Calculated properties

formula, space group, method, remark, result, observed
Ru3ZnSiGe, I4/mmm, PBEsol, -, aggregate shear-wave velocity V_S 2.951 km s⁻¹; θ_D^el 419.1 K, -
Hf2SeS, Imma, BEEF-vdW, -, frequency of the lowest Γ-point optical mode (negative values denote imaginary frequencies) -83.94 cm^-1, -
K2TeS3, Cc, PET-OMAD-S (machine-learned potential), without LO-TO splitting, ω_max(Γ) 344 cm^-1, K2TeS3 (P21/c): highest zone-centre phonon 371 cm⁻¹ (far-infrared spectroscopy)
Pt4Au, C2/m, r2SCAN+SOC, -, ΔE_f 0.02 eV atom⁻¹, -